First-principles data

SSeZn₂ (P4̄m2), -1.5% strain along [100], no Poisson relaxation; SevenNet-l3i5 (machine-learned potential) (remark: without LO-TO splitting); highest-frequency Γ mode without LO–TO splitting 273 cm-1
Al₂AsP (R3̄m); GGA-PBE (remark: without LO-TO splitting); highest-frequency Γ mode without LO–TO splitting 317 cm-1
Hf₇Sr (Pmm2); SevenNet-0 (machine-learned potential) (remark: doubtful: it relaxed to a cell whose proportions differ from the given one's by over 8%; without LO-TO splitting); highest-frequency Γ mode without LO–TO splitting 137 cm-1
HfPtS₂Se₂ (P2/m); rev-vdW-DF2 (remark: without LO-TO splitting); highest-frequency Γ mode without LO–TO splitting 319 cm-1
PS₄Sc (I4̄); LDA (remark: without LO-TO splitting); highest-frequency Γ mode without LO–TO splitting 541 cm-1
YSc3AlN5 (R3m); MACE-MPA-0+D3(BJ) (machine-learned potential) (remark: without LO-TO splitting); highest-frequency Γ mode without LO–TO splitting 668 cm-1
AlBa₄Ga₃H₄Si₄ (P3m1); GGA-PBEsol (remark: without LO-TO splitting); highest-frequency Γ mode without LO–TO splitting 1239 cm-1
Al₃InP₄ (P4̄3m), +0.5% isotropic strain within the (001) plane; SevenNet-l3i5 (machine-learned potential) (remark: without LO-TO splitting); highest-frequency Γ mode without LO–TO splitting 390 cm-1
CNNb₂Ti₄ (P3̄m1); PET-OMat-S (machine-learned potential) (remark: without LO-TO splitting); highest-frequency Γ mode without LO–TO splitting 641 cm-1
4H-Ge, under +1.12% shear between [11̄00] and [0001]; Tersoff (force field) (remark: without LO-TO splitting); highest-frequency Γ mode without LO–TO splitting 333 cm-1; vs expt.: Ge (Fd-3m): highest zone-centre phonon = 300 cm⁻¹ (at room temperature, by Raman spectroscopy, on intrinsic Ge)
cubic O₃Re; PET-MAD-S 1.6 (machine-learned potential) (remark: without LO-TO splitting); highest-frequency Γ mode without LO–TO splitting 703 cm-1
c-Na₃PSe₄; r²SCAN (remark: without LO-TO splitting); highest-frequency Γ mode without LO–TO splitting 411 cm-1
antifluorite Mg₂Pb, uniaxial strain ε = -2% along [110]; PET-OMat-S (machine-learned potential) (remark: without LO-TO splitting); highest-frequency Γ mode without LO–TO splitting 202 cm-1
RuAl2 (I4/mmm), at 20 GPa; GGA-PBE (remark: without LO-TO splitting); highest-frequency Γ mode without LO–TO splitting 494 cm-1
ClNZr, sheet, isotropic in-plane strain of +2.4%; WC (remark: without LO-TO splitting); highest-frequency Γ mode without LO–TO splitting 602 cm-1
PtSiTi (Pnma); PET-MAD-S 1.6 (machine-learned potential) (remark: without LO-TO splitting); highest-frequency Γ mode without LO–TO splitting 429 cm-1
AlGaNP (P3m1); r2SCAN+rVV10 (remark: without LO-TO splitting); highest-frequency Γ mode without LO–TO splitting 678 cm-1
δ-WN (P-6m2); GGA-PBE (remark: without LO-TO splitting); highest-frequency Γ mode without LO–TO splitting 458 cm-1
open-framework Si (Si24) (Cmcm), under biaxial strain of -2.25% in the (001) plane, other dimensions fixed; PET-OMat-S (machine-learned potential) (remark: without LO-TO splitting); highest-frequency Γ mode without LO–TO splitting 548 cm-1; vs expt.: unstrained Si (diamond, Fd-3m): highest zone-centre phonon = 521 cm⁻¹ (Raman scattering)
C₂SiTi (P6₃mc); GGA-PBE (remark: without LO-TO splitting); highest-frequency Γ mode without LO–TO splitting 782 cm-1
rutile-type CoF₂, +1.6% isotropic strain within the (001) plane; PW91 (remark: without LO-TO splitting); highest-frequency Γ mode without LO–TO splitting 444 cm-1
Ag₂AuInPd (R3m); SevenNet-l3i5 (machine-learned potential) (remark: without LO-TO splitting); highest-frequency Γ mode without LO–TO splitting 183 cm-1
AgC₁₂, sheet; GGA-PBEsol (remark: doubtful: differences from other cells or methods may come from unequal k-meshes, smearings or other settings; without LO-TO splitting); highest-frequency Γ mode without LO–TO splitting 1605 cm-1
MgC2 (C2/c); r²SCAN (remark: without LO-TO splitting); highest-frequency Γ mode without LO–TO splitting 1941 cm-1